Simulation summary

rock-salt NaCl (space group Fm-3m)
functional: PBE
bulk modulus: 24 GPa
experiment: bulk modulus 25.3 GPa (300 K, adiabatic)

SrAgP (space group P63/mmc)
functional: PBEsol
elastic tensor component C33: 79.36 GPa
elastic tensor component C44: 35.23 GPa
VRH Poisson's ratio: 0.240
speed of sound (longitudinal, polycrystalline): 4.580 km/s
S-wave velocity of the polycrystalline material: 2.677 km/s
Debye temperature ΘD from the average sound velocity: 312.9 K

cristobalite-type BPO4 (space group I-4), +1.5% (100) biaxial strain
functional: PBEsol
c lattice constant: 6.774 Å
density ρ: 2.668 g/cm3
nearest-neighbor distance averaged over all atoms: 1.482 Å
shortest bond length from O to its first coordination sphere: 1.468 Å
d_max from O to its first coordination shell: 1.543 Å
out-of-plane strain normal to (100): -0.030 %
experiment: unstrained BPO4 (H0_7, I-4): a = 4.341, c = 6.653 Å; unstrained BPO4 (high-cristobalite type, I-4): density 2.76 g/cm³ (flotation)

hexagonal Na3Sb (space group P6_3/mmc), +2% (0001) biaxial strain
functional: PBE+D3(BJ)
me*: 0.06 mₑ

Ca2Pd2Mg (space group Immm), cell parameters taken from Ca2Pd2Ag
functional: PBEsol
electronic DOS in a window of about ±0.2 eV centered on the Fermi energy: 0.425 states/eV per atom

Mg4TlAg3 (space group Im-3m)
functional: LDA
mean atomic volume: 18.1 Å^3/atom

ordered Cd0.5Zn0.5Te (space group P-4m2)
functional: PBEsol
bulk modulus: 46 GPa

rock-salt ScAs (space group Fm-3m)
functional: r2SCAN
mean atomic volume: 20.5 Å^3/atom
experiment: volume 20.39 Å³/atom (diffraction)

NbSiC2 (space group P-4m2)
functional: PET-OMAD-S (machine-learned potential)
remark: without LO-TO splitting
highest-frequency Γ mode without LO–TO splitting: 731 cm^-1

TiSiC2 (space group P3m1)
functional: revPBE
directionally averaged hole effective mass (harmonic mean): 0.380 mₑ

CuAu-ordered Ga0.5Al0.5N
functional: GW (G0W0@PBE)
calculated band-gap energy: 4.31 eV

K3OI (space group Pm-3m), at 6 GPa
functional: PBEsol
unit cell dimension a: 4.955 Å
density ρ: 3.551 g/cm3
nearest-neighbor distance averaged over all atoms: 2.683 Å
shortest bond length from I to its first coordination sphere: 3.504 Å
d_max from I to its first coordination shell: 3.504 Å
ΔV/V0: -16.79 %
experiment: K3OI (Pm-3m) at ambient pressure: a = 5.283 Å (diffraction structure determination)

ordered Zn0.5Cd0.5Se0.5Te0.5 (space group Pmm2)
functional: HSE06@PBE
calculated band-gap energy: 1.35 eV

RhCuAl (space group F-43m)
functional: LDA
calculated band-gap energy: 0.00 eV

wurtzite InN (space group P6_3mc), +0.5% uniaxial strain parallel to [0001]
functional: GFN1-xTB (tight binding)
mean atomic volume: 17.4 Å^3/atom
experiment: unstrained InN (P63mc): volume 15.39 Å³/atom (diffraction)

ordered Sc0.5Al0.5N (space group R-3m), -1.6% (0001) biaxial strain
functional: PBEsol
out-of-plane strain normal to (0001): 0.599 %

wurtzite ZnO (space group P63mc), -1.5% biaxial strain in the (0001) plane
functional: PET-OMAD-S (machine-learned potential)
mean atomic volume: 11.6 Å^3/atom
experiment: unstrained ZnO (P63mc): volume 11.90 Å³/atom (293 K, diffraction)

ordered Hf0.5Ti0.5N (space group P-6m2), cell parameters taken from HfZrN2
functional: PBE
electronic DOS in a window of about ±0.2 eV centered on the Fermi energy: 0.314 states/eV per atom

Zr3HfN4 (space group Cmmm)
functional: PBEsol
ρ(300 K): 13.0 micro-ohm cm

B2 RbI
functional: PET-OMAD-S (machine-learned potential)
VRH Poisson's ratio: 0.270
speed of sound (longitudinal, polycrystalline): 2.294 km/s
S-wave velocity of the polycrystalline material: 1.288 km/s
Debye temperature ΘD from the average sound velocity: 123.5 K
experiment: RbI (Fm-3m): longitudinal speed of sound 2.24 km/s (298 K), transverse speed of sound 1.2 km/s (at 298 K), Debye temperature 108 K (from elastic constants, ultrasonic elastic constants at low temperature); RbI (rock salt, Fm-3m): Poisson's ratio 0.303 (298 K, Hill average of measured single-crystal constants, ultrasonic pulse)

rock-salt SrTe (space group Fm-3m)
functional: GW (G0W0@PBE)
calculated band-gap energy: 2.84 eV
experiment: smallest direct gap 3.6 eV (optical spectroscopy)

rock-salt NbC, +2.4% uniaxial strain parallel to [110]
functional: PBEsol
electronic DOS in a window of about ±0.2 eV centered on the Fermi energy: 0.369 states/eV per atom
Fermi-surface average of vF: 7.973 10⁵ m/s
Drude plasma energy ħω_p averaged over directions: 7.517 eV
directionally averaged resistivity–mean free path product: 7.109 10⁻¹⁶ Ω m²
E_strain: 9.622 meV atom⁻¹
uniaxial stress (+ tensile, − compressive): 11.38 GPa

BaHgO2 (space group R-3m), -1% (0001) biaxial strain
functional: SCAN
E_strain: 1.184 meV atom⁻¹
mean in-plane stress σ∥ (positive = tensile): -0.642 GPa

phase III KNO3, at a pressure of 8 GPa
functional: GW (G0W0@PBE)
calculated band-gap energy: 6.66 eV

B2 CoGa
functional: PET-OMat-S (machine-learned potential)
mean atomic volume: 12.0 Å^3/atom
experiment: volume 11.92 Å³/atom (diffraction)

ordered KBr0.5Cl0.5 (space group P4/mmm)
functional: r2SCAN+D3(BJ)
directionally averaged hole effective mass (harmonic mean): 1.459 mₑ

Mg3Bi2 (space group P-3m1), cell parameters taken from Mg3Sb2
functional: LDA
elastic tensor component C44: 23.40 GPa
VRH Poisson's ratio: 0.347
speed of sound (longitudinal, polycrystalline): 3.614 km/s
S-wave velocity of the polycrystalline material: 1.749 km/s
Debye temperature ΘD from the average sound velocity: 199.3 K
experiment: unstrained Mg3Bi2 (P-3m1): longitudinal speed of sound 3.12 km/s (polycrystal, resonant ultrasound spectroscopy), transverse speed of sound 1.52 km/s, Debye temperature 175 K (single crystal, calorimetric, T^3 term of low-temperature heat capacity)

NbV (space group Pm-3m)
functional: revPBE
remark: without LO-TO splitting
highest-frequency Γ mode without LO–TO splitting: 231 cm^-1

cubic InP (space group F-43m), +2.4% uniaxial strain parallel to [110]
functional: PBEsol
me*: 0.04 mₑ
experiment: unstrained InP (F-43m): electron mass 0.077 m_e (conductivity)

Ni2AgGe (space group Fm-3m), on the lattice of Ni2AgSn
functional: r2SCAN
magnetization M: 0.00 μB/atom

GaAlP2 (space group P3m1), +1% biaxial strain in the (0001) plane
functional: PBEsol
out-of-plane strain normal to (0001): -0.444 %

HfSiC2 (space group P3m1), (0001)-plane biaxial strain: +1.6%, cell clamped out of plane
functional: TASK
directionally averaged hole effective mass (harmonic mean): 2.091 mₑ